First-principles data

## barium hexafluorogermanate in R-3m
r²SCAN results
net moment: 0.00 μB/atom

## L10 NiPt in P4/mmm
OFR2 results
largest atomic moment: 0.78 μB
magnetisation: 0.49 T
size of the spin polarisation at Fermi level: 57 %
lead of parallel spins over the best other order: 33 meV per magnetic atom
expt.: Ni0.5Pt0.5 (alloy, Fm-3m): ordered moment = 0.28 μB (for Ni, magnetic diffuse neutron scattering); NiPt (disordered, Fm-3m): saturation moment per atom = 0.25 μB (disordered, vibrating sample magnetometer)

## Ca2AgTaO6 in P21/m, Hf on Ta's site
the study of a defect in HSE06 (with r2SCAN's lattice and size correction) results
defect's donor level by HSE06, below the conduction-band bottom: 0.82 eV
defect's acceptor level by HSE06, above the valence-band top: 0.95 eV
defect's deepest level by HSE06, from the nearer band edge: 0.82 eV

## HfN₃Zr₂ in P-3m1
r2SCAN+rVV10 results
bulk modulus: 273 GPa

## Al₃Co₃Si in R-3m
r²SCAN results
mean energy of a set of vacancies: 1.05 eV

## orthorhombic platinum silicide
LDA results
energy of formation: -0.74 eV/atom
expt.: formation enthalpy = -120 kJ/mol (298.15 K)

## Y17Zr6TiO36 in P1
r2SCANh results
volume: 14.2 Å³/atom

## AgReO4 in I41/a
r2SCAN+rVV10 results
remark: no self-trapped carrier was found
electron self-trapping energy: 0.00 eV

## F₄₈NiRu₈Sr₇ in P1
r²SCAN results
bulk modulus: 42 GPa

## orthorhombic CaHfO3 in Pnma, (010) surface
r²SCAN results
semilocal electron affinity: 0.60 eV
semilocal ionisation energy: 5.65 eV

## Ge₄Sc₂Ta₃ in P2₁/c
r²SCAN results
density: 9.78 g/cm³
energy above competing phases: -65 meV/atom
cohesive energy: 5.96 eV/atom
states at Fermi level: 0.39 per eV per atom

## Ba2CaUO6 in P21/c
HSE results
computed band gap: 4.13 eV